Computed values

NbTiGe2 in Pmmm / PET-OMat-S (machine-learned potential) / volume 16.7 Å³/atom
CdCl2 in I-42d / PBE / volume 34.4 Å³/atom; vs observed: CdCl2 (R-3m): volume = 24.94 Å³/atom (diffraction)
Y2GeSiO7 in Cm, +2% strain applied along the [001] axis / MACE-MPA-0+D3(BJ) (machine-learned potential) / volume 13.8 Å³/atom
WMoS4 in P-6m2 / PET-MAD-S 1.6+D3(BJ) (machine-learned potential) / volume 17.9 Å³/atom
ScPb2TaO6 in Amm2, +0.5% strain applied along the [001] axis / r²SCAN+rVV10 / volume 13.7 Å³/atom
ordered Na0.5Li0.5Cl in P4/mmm, -1.5% equibiaxial strain in (001) / WC / volume 19.3 Å³/atom
Cd4SnSiO8 in F-43m / PBE+D3(BJ) / volume 13.1 Å³/atom
TlGaSSe in P-3m1 / PBE+D3(BJ) / volume 25.7 Å³/atom
Bi2TiAlO6 in R3 / SevenNet-l3i5 (machine-learned potential) / volume 11.9 Å³/atom
ordered Mg0.2Zn0.8O in R3m, -1.5% equibiaxial strain in (0001) / PBE / volume 12.1 Å³/atom
YAl2N3 in Cm / PET-OMat-S (machine-learned potential) / volume 13.0 Å³/atom
ordered Ta0.75Nb0.25C in Pmmm, +0.75% strain applied along the [001] axis / PET-MAD-S 1.6 (machine-learned potential) / volume 11.2 Å³/atom
RuNiAl2 in P4/mmm / RPBE / volume 13.2 Å³/atom
Al2NP in R3m, +1% uniaxial strain along [1-100] / r2SCAN / volume 15.1 Å³/atom
TiO2 in P3221 / PBEsol / volume 19.6 Å³/atom; vs observed: TiO2 (P42/mnm): volume = 10.41 Å³/atom (diffraction)
MnN in I-4m2, -0.75% equibiaxial strain in (001) / PET-OMat-S (machine-learned potential) / volume 9.9 Å³/atom
Ba2ZrSnO6 in Fm-3m / revTPSS / volume 14.6 Å³/atom
InB2N2Sb in Cm / LDA / volume 19.5 Å³/atom
V4CN3 in Pm-3m, -2.4% strain applied along the [001] axis / PET-OMat-S (machine-learned potential) / volume 8.7 Å³/atom
Na6SiSe in P-6m2 / MACE-MPA-0 (machine-learned potential) / volume 26.6 Å³/atom
LaAlTe3 in I-4m2 / PET-OMat-S+D3(BJ) (machine-learned potential) / volume 36.3 Å³/atom
GaP / WC / volume 20.6 Å³/atom; vs observed: volume = 20.24 Å³/atom (diffraction)
YInN2 in P4/mmm / LDA / volume 13.4 Å³/atom
AgCuAu2Sn2 in Cmcm, +2.4% equibiaxial strain in (001) / r2SCAN / volume 19.6 Å³/atom